First-principles data

Compound	Space group	System	experiment	Functional	Volume [Å³/atom]
BaPdPb3	I4mm	-	-	r2SCAN	30.1
intermetallic Ta3Ni	Cmmm	under 8 GPa pressure	-	PBEsol	15.3
Ba2Sr4N3H3	C2/m	+1% (010) biaxial strain	-	r²SCAN+rVV10	20.6
Ta3B4	Immm	-	volume = 10.30 Å³/atom (diffraction)	PBEsol	10.2
MnAu9Ni2	P4/mmm	-	-	PBEsol	15.7
manganese hexafluorotitanate	Fm-3m	-	-	WC	15.5
Al5N4As	R-3m	-	-	r2SCAN	10.2
intermetallic Mo2Ir	Cmcm	-	-	MACE-MPA-0 (machine-learned potential)	15.2
intermetallic Hf3Co2Li3	P-62m	-	-	MS-B86bl	16.7
tin selenide	P21/m	-	SnSe (Fm-3m): volume = 27.27 Å³/atom (diffraction)	r²SCAN+rVV10	26.8
CoRhPtNi	Pmmm	-	-	PBEsol	12.6
copper mercury aluminum telluride CuHg2AlTe4	Pmn21	ε_[100] = -3%, uniaxial	-	PBEsol	30.0
TlSbTe2	R-3m	at 1.5 GPa	TlSbTe2 (R-3m) at ambient pressure: volume = 32.93 Å³/atom (diffraction)	mBEEF	32.1
GaAl6NAs6	Cm	-	-	PBEsol	20.5
Zr2TiWSi4	Pm	+0.75% biaxial strain in the (001) plane	-	r2SCAN	16.1
intermetallic Fe3Pt2PdNi6	Pmm2	under 10 GPa pressure	-	SevenNet-0 (machine-learned potential)	11.6